Simulation summary

When trigonal MnZnTe2 (space group P-3m1) is calculated with optB88-vdW (remark: not the ground state), the volume is 24.8 Å3/atom.

We ran DFT-PBEsol on Li5HfP3 (space group C2/c) and found that its volume is 17.3 Å3/atom.

When β-CuCl is calculated with PET-OMat-S (machine-learned potential), the volume is 19.7 Å3/atom. In the lab, CuCl (P63mc) shows a volume of 21.25 Å³/atom (diffraction).

We ran EAM (force field) on tetragonal PdPtNi2 (space group P4mm) and found that its volume is 12.8 Å3/atom.

We ran DFT-PBEsol on tetragonal HfNbS4 (space group I-4m2) (P = 5 GPa) and found that its volume is 18.7 Å3/atom.

When Ta5WN3 (space group Cm) (-2% biaxial strain in the (100) plane) is calculated with PET-OMAD-S (machine-learned potential), the volume is 12.6 Å3/atom.

When tetragonal CuSn3O4 (space group P4mm) (+2% equibiaxial strain in (001)) is calculated with r2SCAN+rVV10, the volume is 16.6 Å3/atom.

We ran DFT-PBE on cubic MgCr4O8 (space group F-43m) (collinear AFM, moments changing sign from one (001) plane to the next) and found that its volume is 10.9 Å3/atom.

When monoclinic ordered CdS0.25Se0.25Te0.5 (space group Pm) is calculated with PET-OMAD-S (machine-learned potential), the volume is 30.1 Å3/atom.

We ran MACE-MPA-0 (machine-learned potential) on orthorhombic ordered Cd0.5Zn0.5Te0.5Se0.5 (space group I2_12_12_1) and found that its volume is 29.7 Å3/atom.

When triclinic Ge2Sb2Te5 (space group P-1) is calculated with DFT-PBE, the volume is 32.5 Å3/atom.

When hexagonal HfCrN2 (space group P-6m2) is calculated with PET-OMat-S (machine-learned potential), the volume is 10.2 Å3/atom.

When trigonal Na2AgI3 (space group P-3m1) (+1.6% equibiaxial strain in (0001)) is calculated with SevenNet-0 (machine-learned potential), the volume is 33.3 Å3/atom.

When Pb3S2Te (space group I4/mmm) (-1.5% uniaxial strain along [001]) is calculated with DFT (LDA), the volume is 27.2 Å3/atom.

When orthorhombic ordered Ga0.5Al0.5Sb (space group Ima2) is calculated with DFT-PBEsol, the volume is 29.0 Å3/atom.

When trigonal GeZr2O6 (space group P-3m1) is calculated with DFT-PBE, the volume is 10.6 Å3/atom.

We ran DFT (r2SCAN) on zinc-blende ZnSe (space group F-43m) and found that its volume is 22.8 Å3/atom. Experiment gives it a volume of 22.55 Å³/atom (diffraction).

We ran EAM (force field) on cubic Co2FeAl (space group Fm-3m) (under uniaxial strain of +0.5% in the [001] direction) and found that its volume is 12.2 Å3/atom.

When hexagonal NiCu (space group P-6m2) (-2% equibiaxial strain in (0001)) is calculated with PET-OMat-S (machine-learned potential), the volume is 10.9 Å3/atom.

We ran DFT-PBEsol on monoclinic Sr6Ru2ZnO12 (space group C2/m) (+1.2% equibiaxial strain in (001)) and found that its volume is 13.7 Å3/atom.

When monoclinic Sr3Ru2S7 (space group C2/m) (P = 1 GPa) is calculated with r2SCAN+rVV10, the volume is 21.1 Å3/atom.

When CdZn5S4Se2 (space group P3m1) (+0.8% uniaxial strain along [1-100]) is calculated with Stillinger-Weber (force field), the volume is 21.7 Å3/atom.

We ran DFT-PBEsol on monoclinic ordered AlP0.875As0.125 (space group Cm) and found that its volume is 21.3 Å3/atom.

We ran DFT-PBEsol on γ-TiCu (P = 6 GPa) and found that its volume is 13.3 Å3/atom. Measurements on TiCu (P4/nmm) at ambient pressure find a volume of 14.22 Å³/atom (diffraction).

When FeSi-type RuSi (space group P213) is calculated with DFT-PBEsol, the volume is 12.9 Å3/atom.

When trigonal GaB5N5Sb (space group P3m1) is calculated with r2SCAN+rVV10, the volume is 10.1 Å3/atom.

We ran PET-OMat-S (machine-learned potential) on rhombohedral Ag3PS3 (space group R3c) and found that its volume is 22.1 Å3/atom.

When rhombohedral RbBiO2 (space group R-3m) is calculated with SevenNet-l3i5 (machine-learned potential), the volume is 19.3 Å3/atom.

When β-MoB (P = 2.5 GPa) is calculated with PET-OMAD-S (machine-learned potential), the volume is 10.1 Å3/atom. In experiments on MoB (I41/amd) at ambient pressure, the volume is 10.23 Å³/atom (diffraction).

When D0a Cu3Al is calculated with DFT (r2SCAN), the volume is 12.1 Å3/atom.

When zinc-blende HfC (space group F-43m) is calculated with PET-MAD-S 1.6+D3(BJ) (machine-learned potential), the volume is 15.7 Å3/atom.

We ran DFT-PBE on orthorhombic ordered Sn0.125Ge0.875 (space group Pmm2) (+0.8% equibiaxial strain in (001)) and found that its volume is 25.7 Å3/atom.